[SCAN] bismuth iron aluminum oxide (Bi2FeAlO6) in #146, +2.4% uniaxial strain along [1-100] (remark: not the ground state): largest spin moment on one atom = 4.094 μB
[PBE+U] intermetallic Eu2Au2Al in #127: largest spin moment on one atom = 6.760 μB
[DFT-PBEsol] Sc2TiBiO6 in R3, +2.4% biaxial strain in the (11-20) plane: largest spin moment on one atom = 0.324 μB, energy relative to the unstrained cell = 8.120 meV/atom, mean in-plane stress, positive in tension = 4.513 GPa
[DFT-r2SCAN] barium iron fluoride (BaFeF5) in #19: largest spin moment on one atom = 4.260 μB
[DFT-r2SCAN] VCuCl2F in #12: largest spin moment on one atom = 2.609 μB
[LDA+U] Mn5SbO12 in #12, +1.2% biaxial strain in the (001) plane: largest spin moment on one atom = 3.447 μB
[RPBE] vanadium monoselenide in #63, +2.25% shear strain between [010] and [001]: largest spin moment on one atom = 2.227 μB
[DFT-PBE] spinel manganese thiochromite in #227, on the lattice of HgCr2S4 (remark: doubtful): largest spin moment on one atom = 4.153 μB; vs expt.: unstrained MnCr2S4 (Fd-3m): ordered moment = 4.7 μB (powder, for Mn, 4.2 K, neutron diffraction)
[DFT-r2SCAN] Li2SrCrO4 in P3121: largest spin moment on one atom = 1.860 μB
[DFT-PBEsol] VCrCl6, sheet: largest spin moment on one atom = 2.862 μB
[PBE+U] Li4NiSi2O7 in #9: largest spin moment on one atom = 1.800 μB
[DFT-r2SCAN] nickel metavanadate in #2: largest spin moment on one atom = 1.650 μB
[MS2] cadmium ferrite in #141: largest spin moment on one atom = 1.031 μB
[B3LYP] Gd2O3 in P-3m1, on the lattice of La2O3: largest spin moment on one atom = 6.886 μB
[DFT-r2SCAN] sodium chromium nickel oxide (NaCr3Ni2O8) in #8: largest spin moment on one atom = 2.820 μB
[DFT-PBE] V10RuPd4 in P42/mnm: largest spin moment on one atom = 0.000 μB